| formula | space group | case | measured | theory | remark | result |
|---|---|---|---|---|---|---|
| hcp Na | - | - | Na (Im-3m): bulk modulus = 7 GPa | PBEsol | - | compression modulus 8 GPa |
| α-AlH₃ | - | at 20 gigapascals | AlH3 (R-3c) at ambient pressure: optical gap = 3.72 eV (powder, UV-vis diffuse reflectance absorption edge) | PBE0 | - | calculated E_gap 4.91 eV |
| rhombohedral SiSn | R3̄m, #166 | - | - | PET-OMAD-S (machine-learned potential) | - | elastic stiffness constant C44 15.12 GPa; Poisson's ratio (Voigt–Reuss–Hill average) 0.350; calculated Vickers hardness (empirical relation) 2.641 GPa; vL (polycrystal) 4.062 km/s; transverse sound velocity vt of the polycrystalline aggregate 1.950 km/s; Debye temperature (elastic) 218.9 K |
| rhombohedral CuInS₂ | R3̄m, #166 | - | CuInS2 (I-42d): highest zone-centre phonon = 328 cm⁻¹ (infrared spectroscopy) | PBEsol | without LO-TO splitting | ω_max(Γ) 428 cm-1 |